Hf2ZrO (space group Cc), +1% biaxial strain in the (001) plane by r2SCAN+D3(BJ) → computed band gap 0.00 eV
Ni2AgCu5 (space group Pmm2) by r²SCAN → computed band gap 0.00 eV
MgTiS3 (space group C2/c), on the lattice of MgSiS3 by HSE → computed band gap 2.26 eV
MnS2 (manganese disulfide) (space group P-3m1), +3.6% biaxial strain in the (0001) plane, other dimensions held by rev-vdW-DF2+SOC → computed band gap 0.00 eV; vs expt.: unstrained MnS2 (Pa-3): band gap 2.0 eV (approximate value quoted from Zhou et al.)